RuNi2Cu2 (space group I4/mmm) by PET-OMat-S (machine-learned potential) (remark: without LO-TO splitting) => highest-frequency Γ mode without LO–TO splitting 269 1/cm
chalcopyrite CdGeAs<sub>2</sub>, +1.5% biaxial strain in the (001) plane, other dimensions held by DFT (LDA) (remark: without LO-TO splitting) => highest-frequency Γ mode without LO–TO splitting 254 1/cm; vs experimental value: unstrained CdGeAs2 (I-42d): highest zone-centre phonon 273.7 cm⁻¹ (room-temperature micro-Raman)
Ga2AlNAs2 (space group I-4m2) by DFT-PBEsol (remark: without LO-TO splitting) => highest-frequency Γ mode without LO–TO splitting 456 1/cm
HgAs<sub>2</sub>O<sub>6</sub> (space group P-31m, #162), +1.5% biaxial strain in the (0001) plane by PET-OMat-S (machine-learned potential) (remark: without LO-TO splitting) => highest-frequency Γ mode without LO–TO splitting 680 1/cm
Ga<sub>2</sub>CS (space group R3m, #160) by DFT (LDA) (remark: without LO-TO splitting) => highest-frequency Γ mode without LO–TO splitting 657 1/cm
MoSeTe, 2D form, -1.5% uniaxial strain along a shortest lattice vector by PET-OMAD-S (machine-learned potential) (remark: without LO-TO splitting) => highest-frequency Γ mode without LO–TO splitting 326 1/cm
GaBNAs (space group P3m1), on the lattice of GaBNP by PBE+D4 (remark: without LO-TO splitting) => highest-frequency Γ mode without LO–TO splitting 958 1/cm
Li2PbO2 (space group C2/c) by WC (remark: without LO-TO splitting) => highest-frequency Γ mode without LO–TO splitting 753 1/cm
AgLi2CuS2 (space group P-6m2) by SevenNet-0 (machine-learned potential) (remark: without LO-TO splitting) => highest-frequency Γ mode without LO–TO splitting 303 1/cm
diamond cubic Si by vdW-DF2 (remark: without LO-TO splitting) => highest-frequency Γ mode without LO–TO splitting 490 1/cm; vs experimental value: highest zone-centre phonon 520 cm⁻¹ (Raman scattering)
Sr<sub>2</sub>PtSeO<sub>6</sub> (space group C2/m, #12) by DFT-PBEsol (remark: without LO-TO splitting) => highest-frequency Γ mode without LO–TO splitting 652 1/cm
zinc-blende ZnS, -1.2% biaxial strain in the (001) plane by DFT-PBE (remark: without LO-TO splitting) => highest-frequency Γ mode without LO–TO splitting 267 1/cm; vs experimental value: unstrained ZnS (F-43m): highest zone-centre phonon 277 cm⁻¹ (Raman scattering at room temperature)
Ga<sub>4</sub>P<sub>2</sub>AsSb (space group Cm, #8) by GFN1-xTB (tight binding) (remark: without LO-TO splitting) => highest-frequency Γ mode without LO–TO splitting 317 1/cm
CdIn<sub>2</sub> intermetallic (space group Fm-3m, #225) by SevenNet-0 (machine-learned potential) (remark: without LO-TO splitting) => highest-frequency Γ mode without LO–TO splitting 102 1/cm
cubic Na2PdI6 (space group Fm-3m) by PET-OMat-S (machine-learned potential) (remark: without LO-TO splitting) => highest-frequency Γ mode without LO–TO splitting 201 1/cm
Li4H3O3I (space group P21/m) by DFT-PBE (remark: without LO-TO splitting) => highest-frequency Γ mode without LO–TO splitting 3653 1/cm